HSE06 hybrid DFT gives trigonal AlSnSbO6 (P312) a formation energy of -1.88 eV per atom. HSE06 hybrid DFT gives rhombohedral CaHfO3 (R3c) a net magnetic moment of 0.00 μB per atom. isotropic Eliashberg theory in PBEsol gives B2 LiHg a superconducting temperature by isotropic Eliashberg theory of 0.9 K. Boltzmann equation in PBEsol gives monoclinic BiTaO4 (P2/c) (temperature: 300) a mean lattice thermal conductivity in PBEsol at 300 K of 2.52 W/(m K). In the lab, Al2SiO5 (Pnnm) shows a band gap of 9.2 eV (andalusite, 300 K, normal-incidence specular reflectance). r2SCAN meta-GGA predicts that andalusite (Al2SiO5) has a theoretical band gap of 5.67 eV. In experiments on AlF3 (R-3c), the volume is 10.90 Å³/atom (diffraction). r2SCAN+rVV10 gives cubic AlF3 (I4_132) a volume of 15.3 Å³ per atom. r2SCAN+D4 predicts that orthorhombic BiCl3 (Pnma) has a frequency of ²⁰⁹Bi's highest NQR line of 38.0 MHz. r2SCAN meta-GGA predicts that tetragonal LiThSb (P4/nmm) has a formation energy of -0.80 eV per atom.